formula, space group, case, method, remark, volume [Å³/atom], experiment
trigonal Te, P3121, -, LDA, -, 31.5, volume 33.94 Å³/atom (diffraction)
Tl5Sb4Bi, I-4m2, -, LDA, -, 36.9, -
Ga₂AlAs₃, Cm, -, GGA-PBEsol, -, 22.8, -
3R-gallium selenide, -, -1.6% biaxial strain in the (0001) plane, SevenNet-0+D3(BJ) (machine-learned potential), -, 24.2, unstrained GaSe (P63/mmc): volume 24.13 Å³/atom (diffraction)
Y₂ZrO₅, Pnma, +2% uniaxial strain along [001], GGA-PBEsol, -, 14.1, -
B2 MnZn, Pm-3m, -, SevenNet-l3i5 (machine-learned potential), -, 13.5, volume 14.47 Å³/atom (diffraction)
HfTa₂NbN₄, Cmmm, -, GGA-PBE, -, 11.0, -
ordered Ge₀.₅Sn₀.₅S₀.₅Te₀.₅, P4/mmm, at 3 GPa, rev-vdW-DF2, -, 24.6, -
pyrite-type silica, -, at 8 GPa, rigid-ion Morse (force field), -, 7.8, "SiO2 (P3221) at ambient pressure: volume 12.58 Å³/atom (298 K, diffraction)"
CaCo₂B₂O₇, R3c, -, PBE+U, -, 14.2, -
WTiCN, P-3m1, +1.5% biaxial strain in the (0001) plane, SevenNet-l3i5 (machine-learned potential), -, 10.4, -
In2PAs, F-43m, -2.4% biaxial strain in the (001) plane, PET-OMat-S+D3(BJ) (machine-learned potential), -, 26.4, -
cubic Cs3Sb, Fm-3m, -3% uniaxial strain along [110], PET-OMat-S (machine-learned potential), -, 50.6, -
ScGe2SbSe5, P3m1, -, LDA, -, 22.6, -
Ce2TiAlO6, P4/mmm, -, GGA-PBEsol, -, 11.2, -
ordered Mg₀.₅Zn₀.₅Te, P3m1, +2.4% biaxial strain in the (0001) plane, LDA, -, 31.2, -
B₂NAs, P-4m2, -1% biaxial strain in the (110) plane, GGA-PBEsol, -, 9.3, -
ordered Hf₀.₅Zr₀.₅O₂, Pc, -4.5% biaxial strain in the (001) plane, GGA-PBEsol, -, 10.4, -
GeSi₃C₃Sn, P3m1, +1% biaxial strain in the (0001) plane, GFN1-xTB (tight binding), -, 14.4, -
Cd₃SSe₂, P3m1, -, Stillinger-Weber (force field), -, 26.7, -
Ba₃Ti₂SnO₉, Cmmm, -3% biaxial strain in the (001) plane, MACE-MPA-0 (machine-learned potential), -, 13.1, -
GeHf₂O₆, C222, at 0.5 GPa, GGA-PBEsol, -, 21.5, -
NbMoN₂, P-3m1, -1.5% uniaxial strain along [0001], r²SCAN, -, 10.3, -
AuPb4, Ccce, started as Aea2, EAM (force field), -, 29.8, -
Bi4P, I4/mmm, -, PET-OMAD-S (machine-learned potential), doubtful: it relaxed to a cell whose proportions differ from the given one's by over 8%, 26.8, -
Fe₆SnAs, P-6m2, -1% biaxial strain in the (0001) plane, GGA-PBE, -, 13.1, -
ZnO, P42/mnm, -, vdW-DF2, -, 13.6, "ZnO (P63mc): volume 11.90 Å³/atom (298 K, diffraction)"
Ge₂ZrSiO₆, Amm2, -, SevenNet-l3i5 (machine-learned potential), -, 13.2, -
Pt2Si, I4/mmm, -, vdW-DF, -, 16.6, volume 15.49 Å³/atom (diffraction)
Pb3MgSnS5, I4mm, -, GGA-PBEsol, -, 24.1, -
CdMg₂O₃, Cm, -, CHGNet 0.3.0 (machine-learned potential), -, 13.9, -
In₆AsSb₅, P3m1, -, r²SCAN, -, 34.1, -